{"formula": "CuKN2Nb", "sg": "P-4m2, No. 115", "case": "+1.6% (100) biaxial strain, out-of-plane dimension fixed", "xc": "GGA-PBEsol", "density of states within about 0.2 eV of the Fermi level [states/eV per atom]": 0.559, "energy relative to the unstrained cell [meV/atom]": 3.553, "mean in-plane stress, positive in tension [GPa]": 2.143}
{"formula": "Cl12Cs4HfTi", "sg": "R-3m, No. 166", "xc": "PET-OMat-S (machine-learned potential)", "bulk modulus [GPa]": 8}
{"formula": "rock-salt lanthanum monosulfide", "xc": "GGA-PBE", "density of states within about 0.2 eV of the Fermi level [states/eV per atom]": 0.562, "mean Fermi velocity [10⁵ m/s]": 7.013}
{"formula": "BaO6Pb2Sr", "sg": "Imm2, No. 44", "case": "+4.5% shear, axes [100] and [010]", "xc": "GGA-PBEsol", "mean electron effective mass [m_e]": 0.50}
{"formula": "CoMnNiPt", "sg": "Pmmm, No. 47", "xc": "GGA-PBE", "net magnetic moment [μB/atom]": 1.1}
{"formula": "Na2MgSe2", "sg": "Ibam", "xc": "GGA-PBEsol", "theoretical smallest direct gap [eV]": 2.082}
{"formula": "ordered Sc0.5In0.5N", "sg": "P-6m2, No. 187", "case": "uniaxial strain ε = +1.2% along [0001]", "xc": "GGA-PBE", "volume [Å³/atom]": 14}
{"formula": "SrTaNb2C6", "sg": "Cm", "case": "-1.2% biaxial strain in the (010) plane", "xc": "PET-MAD-S 1.6 (machine-learned potential)", "volume [Å³/atom]": 12}
{"formula": "Al2LaO6Y", "sg": "I-42m, No. 121", "case": "uniaxial strain ε = -1.6% along [100]", "xc": "GGA-PBEsol", "theoretical smallest direct gap [eV]": 3.501}
{"formula": "SnCdZn4O6", "sg": "R3", "xc": "LDA", "formation energy [eV/atom]": -1.5}
{"formula": "Li2Si", "sg": "R-3m, No. 166", "case": "ε = -3% along [0001], all other strain components zero", "xc": "GGA-PBEsol", "mean distance to the nearest neighbour [Å]": 2.465, "shortest distance from Li to its first shell of neighbours [Å]": 2.541, "longest distance from Li to its first shell of neighbours [Å]": 3.102}
{"formula": "Al4As2NP", "sg": "P-42m, No. 111", "case": "using the Ga4NPAs2 cell parameters", "xc": "GGA-PBEsol", "mean distance to the nearest neighbour [Å]": 2.164, "mean distance from the Al site to its first shell of neighbours [Å]": 2.015}
{"formula": "GeSSe", "sg": "Pc", "xc": "GGA-PBEsol", "volume [Å³/atom]": 25}
{"formula": "FeB-type titanium monoboride", "case": "biaxially strained by -0.8% in the (001) plane", "xc": "GGA-PBEsol", "longest distance from Ti to its first shell of neighbours [Å]": 2.532, "strain normal to the (001) plane [%]": 0.327}
{"formula": "BaO6Sc2Zr", "sg": "P4/mmm, No. 123", "xc": "GGA-PBEsol", "mean electron effective mass [m_e]": 0.75}
{"formula": "stannite-type CZTSe", "xc": "GGA-PBEsol", "volume [Å³/atom]": 23, "measured": "volume 22.93 Å³/atom (diffraction)"}